Ca2TiMnO6 (#123) by DFT-PBEsol (remark: not the ground state) -> volume 10.8 Å³/atom
Ba3ICl5, sheet by revPBE (remark: doubtful) -> ionization energy 7.02 eV
chromium trichloride, 2D sheet, +3% biaxial strain in its plane by DFT-PBEsol (remark: without LO-TO splitting) -> highest zone-center phonon frequency 365 cm-1
MgZnPI (#156), -0.8% biaxial strain in the (0001) plane by DFT-HSE06 -> computed band gap 1.76 eV
Pb2SnHfO6 (R3m), -4.5% uniaxial strain along [11-20], other dimensions held by PET-MAD-S 1.6 (machine-learned potential) -> energy relative to the unstrained cell 24.94 meV/atom, uniaxial stress, positive in tension -13.19 GPa
CuIn5Se8 (#111), +2% biaxial strain in the (001) plane by DFT-PBEsol -> strain normal to the (001) plane -2.193 %
TeMoO6 (#123) by DFT-r2SCAN (remark: doubtful) -> density of states within about 0.2 eV of the Fermi level 0.063 states/eV per atom
BiSbTe3, 2D sheet by DFT (LDA) -> ionization energy 5.32 eV
ordered Mg0.4Zn0.6O (#160), -3% biaxial strain in the (10-10) plane by DFT-PBEsol -> energy relative to the unstrained cell 12.96 meV/atom, mean in-plane stress, positive in tension -5.634 GPa
Ti2TaCo6Al3 (#25) by MACE-MPA-0 (machine-learned potential) -> volume 12.8 Å³/atom
Zn2ZrGeO6 (#146) by SevenNet-l3i5 (machine-learned potential) -> bulk modulus 178 GPa
bismuth monotelluride (#225) by DFT (LDA) -> volume 32.6 Å³/atom; vs experiment: volume 33.85 Å³/atom (diffraction)
SnSi5 (#11), +2% biaxial strain in the (001) plane, other dimensions held by DFT-PBEsol (remark: doubtful: the gap is so narrow that the bands may be inverted) -> hole mass (harmonic mean over directions) 0.231 m_e
Sc2InGa3N6 (#38) by PET-MAD-S 1.6 (machine-learned potential) -> formation energy -0.78 eV/atom
B2 MgAu by DFT-PBEsol -> bulk modulus 94 GPa
Cs2PbCuBr6 (#225) by PET-OMat-S (machine-learned potential) (remark: without LO-TO splitting) -> highest zone-center phonon frequency 153 cm-1